- orthorhombic zirconium(IV) silicate (ZrSiO₄) (space group Cmmm): HSE06@PBE theoretical band gap Eg 3.35 eV; vs measured: ZrSiO4 (amorphous): band gap = 6.0 eV
- monoclinic Al₃CuAg (space group Cm): PET-OMAD-S (machine-learned potential) ΔHf -0.07 eV per atom
- tetragonal distrontium rhodate (Sr₂RhO₄) (space group I4/mmm): CHGNet 0.3.0 (machine-learned potential) atomic volume 14.2 A^3/atom
- Ga8Se7S (space group Cm): HSE06@PBE theoretical Eg (direct) 1.575 eV
- InSbTe₃, freestanding sheet, +0.75% in-plane biaxial strain: PBEsol+D3+SOC (remark: doubtful) electron affinity (EA) 4.57 eV
- cubic dicalcium germanide: PET-MAD-S 1.6 (machine-learned potential) atomic volume 30.9 A^3/atom; vs measured: Ca2Ge (P63mc): volume = 31.39 Å³/atom (diffraction)
- trigonal AlInN₂ (space group P3m1): PBE C33 316.3 GPa, C44 61.67 GPa
- Ca2BiNbO6 (space group Amm2): PBE atomic volume 21.8 A^3/atom
- RuNi2Ge6 (space group P-3m1): LDA Hill shear modulus 29.27 GPa, VRH-averaged elastic modulus E 81.91 GPa, C11 169.2 GPa, C12 121.7 GPa, C13 109.7 GPa, C33 198.4 GPa
- CdZnO2 (space group R3m), +1.5% biaxial strain in the (10-10) plane: r2SCAN total energy per atom referenced to zero strain 2.922 meV/atom, average in-plane stress (tensile positive) 2.273 GPa
- ζ-dimanganese nitride, +2.4% axial strain along [001] at fixed cross-section: PBE total magnetic moment per atom 1.41 μB/atom
- orthorhombic MoW₂Si₆ (space group C222), -3.6% (010) biaxial strain, out-of-plane dimension fixed: LDA lowest q = 0 optical phonon frequency ν_opt (minus sign if imaginary) 169.3 cm^-1
- Ba2AlTaO6 (space group P4/mmm): SevenNet-l3i5 (machine-learned potential) (remark: without LO-TO splitting) highest-frequency Γ mode without LO–TO splitting 669 cm^-1
- rhombohedral IrRuSi₄ (space group R3̄m): PBEsol crystallographic density Dx 7.507 g/cm3, average nearest-neighbor distance ⟨dNN⟩ 2.452 Å, length of lattice vector a 3.825 Å, c 21.24 Å, average nearest-neighbor distance at the 8-coordinate Ir site 2.467 Å
- tetragonal GeSiO₄ (space group I4̄), under biaxial strain of -3% in the (001) plane: PBEsol atomic volume 14.8 A^3/atom
- trigonal SnLi₂N₂ (space group P3̄m1): SevenNet-l3i5+D3(BJ) (machine-learned potential) (remark: without LO-TO splitting) highest-frequency Γ mode without LO–TO splitting 557 cm^-1
- rhombohedral PdCo₂RuSi₈ (space group R3m): WC (remark: doubtful: it includes the strain energy of another functional's geometry) ΔHf -0.42 eV per atom
- triclinic WInAl₅O₁₂ (space group P1), +1% (001) biaxial strain, out-of-plane dimension fixed: PBE conduction-band effective mass 2.98 m_0
- tetragonal MoW₇ (space group P4̄m2), ε_[110] = -1.5%, uniaxial: EAM (force field) total energy per atom referenced to zero strain 3.769 meV/atom, σ (uniaxial, tension positive) -4.825 GPa
- AlGa2N3 (space group Cc), -1.5% uniaxial strain along [100], other dimensions held: PBEsol average nearest-neighbor distance ⟨dNN⟩ 1.898 Å, shortest Ga–X distance (X in the first shell) 1.930 Å, distance from Ga to its farthest first-shell neighbor 1.946 Å
- rhombohedral AuNaBr₂ (space group R3̄m), at 1 GPa: PBEsol atomic volume 23.7 A^3/atom
- orthorhombic Mo₂S₃Se (space group Pmn2₁), under biaxial strain of -1.5% in the (010) plane: PBE+D3(BJ) atomic volume 17.5 A^3/atom
- hexagonal molybdenum monophosphide (MoP) (space group P6̄m2), ε_[112̄0] = -2%, uniaxial: PBE (remark: without LO-TO splitting) highest-frequency Γ mode without LO–TO splitting 403 cm^-1; vs measured: unstrained MoP (P-6m2): highest zone-centre phonon = 409 cm⁻¹ (single crystal, Raman at room temperature)
- orthorhombic Sn₃GeO₈ (space group Immm), under biaxial strain of +1.5% in the (100) plane: r2SCAN distance from Ge to its farthest first-shell neighbor 2.003 Å, perpendicular strain ε⊥ along the (100) normal -0.936 %
- rhombohedral ZnK₄CSe (space group R3m): PET-OMat-S (machine-learned potential) atomic volume 32.4 A^3/atom
- rhombohedral germanium(II) sulfide (GeS) (space group R3m), under biaxial strain of -4.5% in the (0001) plane: PBEsol lowest q = 0 optical phonon frequency ν_opt (minus sign if imaginary) 154.2 cm^-1
- TaRuN2 (space group P-6), at 3 GPa: PBE theoretical band gap Eg 0.00 eV
- trigonal CuCoW (space group P3₁12): BLYP ΔHf 0.22 eV per atom
- cubic NiCo (space group Fd3̄m): PBEsol ΔHf 0.01 eV per atom
- orthorhombic magnesium indate (MgIn₂O₄) (space group Imma): vdW-DF atomic volume 13.6 A^3/atom
- orthorhombic Hf₂ZrPb₃O₉ (space group Cmmm): PBE+U (remark: doubtful) mh* (harmonic average over directions) 1.642 m_0
- wurtzite SiGe (space group P63mc): GFN1-xTB (tight binding) Hill shear modulus 37.78 GPa, VRH-averaged elastic modulus E 97.18 GPa, energy per atom referenced to the Imm2 structure 25.14 meV/atom, Hill-averaged Poisson ratio 0.286, Vickers hardness (empirical model) 5.705 GPa